DFT results

With rSCAN, we obtain for SiGe (space group Ama2) a volume of 21.4 Å³/atom. With GFN1-xTB (tight binding), we obtain for AlB5N6 (space group Cm) (+0.8% biaxial strain in the (001) plane) a strain energy of 1.952 meV/atom and an avg. in-plane stress (+ = tension) of 5.770 GPa. Calculations on Al2InGaO6 (space group R3) with DFT-PBEsol (remark: doubtful) yield a directional harmonic mean hole mass ⟨1/m_h*⟩⁻¹ of 1.681 mₑ. Calculations on MnCoAlSi (space group F-43m) (+0.75% uniaxial strain along [111]) with optB88-vdW yield a volume of 11.2 Å³/atom. In the lab, HfN (Fm-3m) shows a volume of 11.53 Å³/atom (diffraction). Calculations on δ-hafnium mononitride with PBE+rVV10L yield a volume of 11.6 Å³/atom. With DFT-PBE, we obtain for PtPdSi2 (space group P21/m) (under uniaxial strain of -1.2% in the [001] direction) a DOS within ~0.2 eV of E_F of 0.235 states/eV per atom. With DFT-r2SCAN, we obtain for SnSi5 (space group P21/m) (+2% biaxial strain in the (001) plane, other dimensions held) a conduction-band effective mass of 0.34 mₑ. With DFT-PBEsol, we obtain for YCr5Fe7 (space group Imm2) (biaxial ε_∥ = -2%, (001) plane) a lattice parameter a of 4.562 Å, a unit cell dimension b of 7.944 Å, a unit-cell edge length c of 8.289 Å, a density ρ of 8.178 g/cm3, a mean distance to the closest neighbouring atom of 2.306 Å and a shortest center-to-vertex distance in the Cr coordination polyhedron of 2.146 Å.